Q: What does HSE12s give for Cu5Fe (space group Cmmm)?
A: The net moment is 0.60 μB per atom.

Q: What does r2SCAN give for cesium hexafluoroaluminate (space group I4/mmm)?
A: The volume is 20.1 Å³ per atom.
Experimentally, Cs3AlF6 (Fm-3m) has a volume of 20.26 Å³/atom (diffraction).